Crystal & Space group & Theory & Remark & Result & measured \\
\hline
Sm$_{2}$WSiO$_{8}$ & I$\bar{4}$m2, tetragonal & DFT (r2SCAN) & - & V/N 14 A^3/atom & - \\
Mg$_{3}$NiO$_{4}$ & P4/mmm, tetragonal & r²SCAN linear response, Monte Carlo & - & linear-response Néel temperature T$_{N}$ 199 K & - \\
TaTeI3 & C2/m & r²SCAN+D4 & - & volumetric mass density 6.35 g/cm^3; formation energy ΔE$_{cp}$ relative to the most competing phases 66 meV atom⁻¹; DOS at the Fermi level 0.24 per eV per atom & - \\
BeIF & Cmc21 & HSE06+D3 & - & magnetic moment per atom 0.0 μ_B/atom & - \\
Cs4CdNi3F12 & R-3m & a test of r²SCAN+U's magnetic order (no splitting calculated) & - & average altermagnetic spin splitting (HSE06) 0.000 eV & - \\
LiBa2OsO6 & Fm-3m & r²SCAN, harmonic & - & lowest zone-center optical phonon frequency from r2SCAN (imaginary modes shown as negative) 115 cm-1; frequency of the top phonon branch at Γ at the r2SCAN level, ignoring LO-TO splitting 771 cm-1; r2SCAN frequency of the softest cell-doubling mode (imaginary shown as negative) 62 cm-1; phonon ω$_{min}$ (r2SCAN, negative if imaginary, else 0) 0 cm-1; r²SCAN maximum phonon frequency ω$_{max}$ 771 cm-1; mean vibrational frequency from the r²SCAN functional 300 cm-1 & - \\
KAu$_{3}$S$_{2}$ & P6$_{3}$/mmc, hexagonal & HSEsol & - & calculated bandgap 1.8 eV & - \\
Lu3O4Br & P4/mmm & DFT (PBE) & - & E$_{form}$ -3.1 eV per atom & - \\
RuInGa2 & P42/mnm & DFT (r2SCAN) & - & calculated bandgap 0.0 eV & - \\
tetragonal Mo$_{2}$B & I4/mcm, tetragonal & DFT (PBE) & - & shear modulus of elasticity 147 GPa; Young's modulus (Y) 378 GPa & - \\
MnSc2VO6 & R3 & DFT (r2SCAN) & - & calculated bandgap 0.7 eV & - \\
V$_{4}$MnRu$_{4}$Sn & R$\bar{3}$m, rhombohedral & DFT (r2SCAN) & - & magnetic moment per atom 0.0 μ_B/atom & - \\
N2 Nb1 U1 & R$\bar{3}$m & the free ion's multiplets & - & μ$_{eff}$ (free f ion, 300 K) 3.7 Bohr magnetons & - \\
RbMnScF6 & Ima2 & DFT (r2SCAN) & - & magnetic moment per atom 0.0 μ_B/atom & - \\
CsGa$_{7}$ & R$\bar{3}$m, rhombohedral & DFT (PBE) & - & V/N 24 A^3/atom & volume 22.97 Å³/atom (diffraction) \\
Al1 H2 S4 Sc1 & P1 & G0W0 with the Bethe-Salpeter equation (from r²SCAN) & estimated for the indirect exciton, with the direct one at 3.74 eV & calculated G0W0+BSE optical gap 3.64 eV & - \\
LiLaTeF$_{2}$ & R3m, rhombohedral & hybrid DFT (HSE06) & - & magnetic moment per atom 0.0 μ_B/atom & - \\
NaCr3Se5 & Cm & DFT (PBE) & - & magnetic moment per atom 1.0 μ_B/atom & - \\
NaLiTcO4 & Imma & DFT (r2SCAN) & - & q$_{Bader}$(O) -1.05 e & - \\
ThPt & Pnma, orthorhombic & DFT (r2SCAN) & - & volumetric mass density 14.42 g/cm^3; cohesive energy 7.10 eV per atom; DOS at the Fermi level 0.809 per eV per atom & - \\
TlI$_{2}$ & P$\bar{3}$m1, trigonal & r²SCAN+rVV10 & - & V/N 39 A^3/atom & - \\
Sc2Fe3Co & P63/mmc & DFT (r2SCAN) & - & maximum local magnetic moment 2.64 Bohr magnetons; saturation magnetization 0.92 T; unsigned degree of spin polarisation at E$_{F}$ 7 %; FM stabilisation energy against the most favourable competing order 98 meV per magnetic atom & - \\
Tl3TaSe4 & P-43m & HSEsol & - & calculated bandgap 3.8 eV & - \\
TiSi$_{2}$S$_{4}$Cl$_{3}$ & Imma, orthorhombic & r²SCAN+rVV10 & - & E$_{form}$ -1.2 eV per atom & - \\